According to GGA-PBEsol, HfMo2TiO8 [P2/m] has a net moment of 0.3 μB per atom.
At the GGA-PBE level, a (101) thin film of NiFe (~10 Å thick ({111} of the parent cubic lattice)) shows a lattice constant a of 2.510 Å, a lattice constant b of 4.374 Å, a mean distance to the nearest neighbour of 2.483 Å and a height between the outermost atoms of 8.193 Å.
According to DFT-LDA, P-site Se (site 5 of 5) in TaWMo3P5 [P3m1] (20% Se-doped) has a density of states within about 0.4 eV of the Fermi level of 0.493 states/eV per atom.
At the GGA-PBEsol level, O-site P (site 2 of 6) in Bi2Ti4O11 [C2/m] (4.55% P-doped) shows a lattice constant a of 14.95 Å, a lattice constant b of 3.773 Å, a lattice constant c of 10.50 Å, a mean distance from the doped site to its 2 nearest neighbours of 2.405 Å and a change in volume per atom of 4.598 %.
According to GGA-PBE, the (11-20) ordered CdS0.2Te0.8 surface [R3m] (8.9 Å thick film) has an electron affinity of 3.4 eV.
At the CHGNet 0.3.0 (machine-learned potential) level, the (0001) hcp Cs surface (17.6 Å thick film) shows a surface energy of 0.0 J/m².
At the rVV10 level, In2CS [P3m1] (remark: doubtful: it includes the strain energy of another functional's geometry) shows an energy of formation of 0.2 eV per atom.
At the GGA-PBE level, a nanosheet of Ga3TeSe2 shows a mean distance to the nearest neighbour of 2.518 Å, a height between the outermost atoms of 5.188 Å, a lattice constant a of 6.789 Å, a mean distance from Se to its 3 nearest neighbours of 2.506 Å and a mean distance from Te to its 3 nearest neighbours of 2.691 Å.
At the HSEsol level, B-site Ge in a sheet of BSb (1 of 16 replaced) (remark: doubtful: the step to a band edge, which was taken from another method's bands, may not hold here) shows an electron affinity of 4.7 eV.
At the GGA-PBEsol level, a (0001) thin film of Ti3Pb (ca. 10 Å thick, outermost lead exchanged for tin) shows a mean distance to the nearest neighbour of 2.782 Å, a height between the outermost atoms of 7.530 Å and a distance from a replaced site to the nearest atom of the rest of the film of 2.970 Å.
According to PET-OMat-S (machine-learned potential), the (100) surface of YNi2Si2 [I4/mmm] (5.9 Å film) has a surface energy of 1.7 J/m².
According to r2SCAN meta-GGA, a (110) slab of tetra-auricupride (AuCu) (10.3 Å thick film) (remark: doubtful: it includes the strain energy of another functional's geometry) has a surface energy of 1.3 J/m².
According to vdW-DF-C09, the neutral F interstitial in SiO2 [P1] (periodic cell with 24 atoms) (remark: doubtful) has a net spin moment of the cell of 0.359 μB and a largest spin moment on one atom of 0.334 μB.
At the PBEsol0 level, vacancy-ordered double perovskite Rb2TeCl6 [Fm-3m] shows a calculated widest gap near the Fermi level of 4.273 eV and a calculated gap between filled and empty levels of 4.273 eV. When it is measured, the optical gap is 2.38 eV (300 K, diffuse reflectance).
According to GGA-PBEsol, the (11-20) wurtzite GaSb surface (8.6 Å thick film) has an ionization potential of 4.8 eV. Experimentally, GaSb (F-43m) has an ionisation energy of 4.76 eV.
At the PET-OMat-S (machine-learned potential) level, GaFe3O6 [R3] shows a shear modulus (Hill average) of 83.20 GPa, a Young's modulus (Hill average) of 217.5 GPa, a highest zone-centre vibration of the computed cell of 628.0 cm⁻¹, an energy of mixing from Fe2O3 and Ga2O3 in the R-3c structure of -3.283 meV/atom, a Poisson's ratio (Hill average) of 0.307 and a longitudinal speed of sound in a polycrystal of 7.518 km/s.